Rh2Zn5 in Pbam by r2SCAN => mean atomic volume 14.5 Å³ per atom
MoFeP in P-62m by r2SCAN => mean atomic volume 12.2 Å³ per atom
Y3InC3 in Pmma by r2SCAN => mean atomic volume 18.7 Å³ per atom
HfNb3(PO4)6 in R3 by r2SCAN => mean atomic volume 14.6 Å³ per atom
CaLaPd4Ga2 in P-6m2 by r2SCAN => mean atomic volume 20.0 Å³ per atom
Mg2HgF6 in P-31m by r2SCAN => mean atomic volume 12.7 Å³ per atom
Na2CePaTe4 in P2/m by r2SCAN+rVV10 => mean atomic volume 32.7 Å³ per atom
TlMnScTe3 in Cmcm by r2SCAN+rVV10 => mean atomic volume 29.7 Å³ per atom
Dy3O4Br in Cmcm by r2SCAN => mean atomic volume 17.2 Å³ per atom
C10H14F3NO3S in P21 by r2SCAN+rVV10 => mean atomic volume 9.5 Å³ per atom
MgPd14In in P4/mmm by r2SCAN => mean atomic volume 15.2 Å³ per atom
Cd4Te3S in Pmn2_1 by r2SCAN+rVV10 => mean atomic volume 32.0 Å³ per atom
ZrTi2Au in Ama2 by r2SCAN => mean atomic volume 18.1 Å³ per atom
LiPuO2(AsO4) in P-1 by r2SCAN => mean atomic volume 14.2 Å³ per atom
Y2ZrRu in Imm2 by r2SCAN => mean atomic volume 24.2 Å³ per atom
MgSc6Te8 in Fm-3m by r2SCAN+rVV10 => mean atomic volume 26.6 Å³ per atom
C19H17BrO2 in P-1 by r2SCAN+rVV10 => mean atomic volume 9.8 Å³ per atom
CaMgSn in P-62m by r2SCAN => mean atomic volume 26.7 Å³ per atom; vs experimental value: CaMgSn (Pnma): volume = 26.68 Å³/atom (diffraction)
C5H3Ag2N2O5V in P-1 by r2SCAN+rVV10 => mean atomic volume 10.9 Å³ per atom
AcNpO4(OH)2 in P-1 by r2SCAN => mean atomic volume 13.8 Å³ per atom
Na3LaCe2S6 in C2/m by r2SCAN+rVV10 => mean atomic volume 24.7 Å³ per atom
Eu2SiO4 in P21/c by r2SCAN => mean atomic volume 13.8 Å³ per atom; vs experimental value: Eu2SiO4 (Pnma): volume = 14.10 Å³/atom (diffraction)
K3PaNp2O9 in C2 by r2SCAN+U => mean atomic volume 16.1 Å³ per atom
KNa2PuO5 in Immm by r2SCAN+U => mean atomic volume 15.3 Å³ per atom